First-principles data

Compound, Symmetry, Case, Theory, Remark, Result, lab value
Co1 Ge6 Ni1 Ru1, "P3m1, trigonal", keeping the RuCoNiSi₆ lattice, DFT (PBE), -, density of states within about 0.2 eV of the Fermi level 0.339 states/eV per atom, -
ordered CdS₀.₇₅Se₀.₂₅, "Pmm2, orthorhombic", under biaxial strain of -0.8% in the (001) plane, WC, -, calculated smallest direct gap 0.646 eV, -
ordered In₀.₂₅Al₀.₇₅P, "R3m, rhombohedral", under biaxial strain of +0.75% in the (10-10) plane, DFT (PBE), doubtful, electron effective mass 0.35 m_e, -
double perovskite Ba₂YNbO₆, -, -, DFT (LDA), -, volume 14.5 Å³/atom, volume 14.99 Å³/atom (diffraction)
Ni1 Pt1 V1, "Imm2, orthorhombic", "+2% [100] uniaxial strain, lateral dimensions fixed", MACE-MPA-0 (machine-learned potential), -, "energy relative to the unstrained cell 5.964 meV/atom; uniaxial stress, positive in tension 6.942 GPa", -
α-MoB₂, "P6/mmm, hexagonal", under biaxial strain of -2% in the (0001) plane, DFT (PBE), -, calculated band gap 0.00 eV, "unstrained MoB2 (hexagonal, P6/mmm): band gap 0 eV (metallic, no gap)"
Hf3Mo3CN5, P2/m, -, PET-MAD-S 1.6 (machine-learned potential), -, lowest optical phonon at the zone centre (negative if imaginary) -228.1 cm⁻¹, -
La2 O6 Pb1 Sn1, "R-3, rhombohedral", -, DFT (PBE), -, elastic constant C13 37.46 GPa; elastic constant C33 114.3 GPa; elastic constant C44 33.00 GPa; Poisson's ratio (Hill average) 0.296; longitudinal speed of sound in a polycrystal 4.452 km/s; transverse speed of sound in a polycrystal 2.395 km/s, -